Simulation summary

1. cubic CaGa2O4 in Fd-3m: r2SCAN+rVV10 density 4.97 g cm⁻³, atomization energy per atom 5.23 eV atom⁻¹
2. monoclinic B4C in Cm, Al interstitial (Al_i): the study of a defect in DD-RSH-CAM (with r2SCAN's lattice and size correction) acceptor charge transition level (CTL) of the defect above E_V in DD-RSH-CAM 2.71 eV
3. monoclinic C4Nb4Ti(0 0 1) slab in C2/m: r²SCAN γ_surf 2.4 J/m2
4. monoclinic Mg3O4V(1 2 1) slab in P2/c: r2SCAN+U E_ads(H) on an anion 1.62 eV
5. monoclinic FeO48P16Sn4Zn3 in P2: r²SCAN (remark: the magnetic order is undecided) magnetic moment 0.1 μB/atom
6. monoclinic HgIr2Tb2 in C2/c: r²SCAN atomic volume 21 Å^3/atom
7. orthorhombic Ag2Ga9Sr3(0 3 1) slab in Immm: r²SCAN vacuum work function 3.4 eV
8. cubic B6Lu2Ni21(3 1 1) slab in Fm-3m, spin polarization neglected: RPBE γ_surf 1.9 J/m2
9. triclinic Al7As8BiGa8P8 in P1: HSEsol atomic volume 22 Å^3/atom
10. cubic OTi3Zn in Pm-3m: r²SCAN area-averaged γ of the equilibrium crystal shape (ECS) 1.696 J/m2, flatness of the Wulff polyhedron 1, elongation of the equilibrium crystal shape 1, energy of formation of a 5 nm nanocrystal -1.050 eV atom⁻¹
11. rhombohedral BNbS in R-3m: r2SCAN+rVV10 atomic volume 14 Å^3/atom
12. c-N4Zr3, C interstitial (C_i): r2SCAN, against HSE06's band edges depth of the donor charge transition level from the CBM 0.27 eV, trap depth of the deepest defect level, relative to the nearest band edge 0.76 eV
13. hexagonal GaNaO4Si in P6_3: r²SCAN rigidity modulus 35 GPa, elastic modulus (E) 87 GPa
14. trigonal Al2SiTe in P-3m1: r²SCAN magnetic moment 0.0 μB/atom
15. orthorhombic Ho4Ni3Zn in Pmm2: r²SCAN E_form -0.4 eV atom⁻¹
16. NaLaTe2 in P21/m: r²SCAN atomic volume 32 Å^3/atom
17. hexagonal Al9CoNiRb in P-6m2: r²SCAN average formation energy E_f for a vacancy set 1.69 eV
18. rhombohedral Cu16Gd15O48Y in R3: HSE06 atomic volume 11 Å^3/atom
19. orthorhombic Ge4Th2Zr3 in Pnma: r²SCAN surface energy γ of the lowest-energy face in its most stable termination 1.36 J/m2, WF of the most easily formed facet in its most stable termination 4.10 eV
20. orthorhombic Lu2O5Ti in Cmcm, neutral O vacancy (VO), O-rich: HSE06 formation energy 5.6 eV
21. SiN2 in Pa-3, S on N's site: the study of a defect (r2SCAN, against HSE06's band edges) ΔH_f of the defect at E_F = E_VBM + E_g/2 in its most favorable growth limit 5.24 eV
22. La2Pd6As in Fm-3m: r²SCAN density 9.44 g cm⁻³, energy relative to competing phases 64 meV atom⁻¹, atomization energy per atom 4.74 eV atom⁻¹, density of states at the Fermi level 0.58 per eV per atom
23. monoclinic BaSb2Se4 in P2_1/c: r²SCAN atomic volume 31 Å^3/atom [lab value: volume = 29.31 Å³/atom (diffraction)]
24. monoclinic NiO4Te in P2_1/c: r2SCAN+U maximum local magnetic moment 1.71 Bohr magnetons, J_s 0.00 T, min(E_non-FM) − E_FM -16 meV per magnetic atom
25. monoclinic SSe2Zn3 in Cc: r²SCAN density 4.94 g cm⁻³, energy relative to competing phases 5 meV atom⁻¹, atomization energy per atom 2.95 eV atom⁻¹
26. monoclinic Au3CaGa3 in P2_1/m, S interstitial (S_i): r²SCAN (remark: with one Au atom pushed out of its site) relaxation volume of one S interstitial 29.8 Å³
27. monoclinic O6Ti2Zr in C2/m: r²SCAN rigidity modulus 74 GPa, elastic modulus (E) 194 GPa
28. tetragonal CoMn in P4/nmm: r²SCAN energy cost of the most favourable interchange of two atoms of different species 0.70 eV
29. tetragonal Au7Cu5 in P4/mmm: r²SCAN rigidity modulus 27 GPa, elastic modulus (E) 76 GPa
30. tetragonal Ag2CdSnTe4 in I-42m: r2SCAN+rVV10 atomic volume 33 Å^3/atom
31. orthorhombic Cu2SSe2Sn in Cmc2_1: HSE06 computed electronic band gap 0.4 eV
32. monoclinic Ni2O8Te3 in C2/c: r²SCAN density 5.70 g cm⁻³, energy relative to competing phases -19 meV atom⁻¹, atomization energy per atom 4.12 eV atom⁻¹